Computed values

With r2SCAN, we obtain for TiTa₂AgZnSn₂Ge [P4bm] a cell volume per atom of 18.8 Å^3/atom.
With r2SCAN+rVV10, we obtain for Zn₂MnWS₆ [P1] a cell volume per atom of 19.4 Å^3/atom.
Calculations on KNbF₆ [Fm3̄m] with r2SCAN yield a cell volume per atom of 23.6 Å^3/atom. Measurements on KNbF6 (P-4c2) find a volume of 16.85 Å³/atom (diffraction).
Calculations on Mn₄(SeO₃)₃(TeO₃) [Pm] with r2SCAN+U yield a cell volume per atom of 12.6 Å^3/atom.
With r2SCAN, we obtain for Ag3VO4 [Pmn21] a cell volume per atom of 14.7 Å^3/atom. In experiments on Ag3VO4 (C2/c), the volume is 14.58 Å³/atom (100 K, diffraction).
Calculations on V₃PdSb₃ [P3₁12] with r2SCAN+rVV10 yield a cell volume per atom of 19.2 Å^3/atom.
Calculations on MnFeAl₂ [I4̄m2] with r2SCAN yield a cell volume per atom of 13.3 Å^3/atom.
With HSE06, we obtain for K₂Bi₃Sc₂TiOs₃O₁₈ [P3] a cell volume per atom of 13.0 Å^3/atom.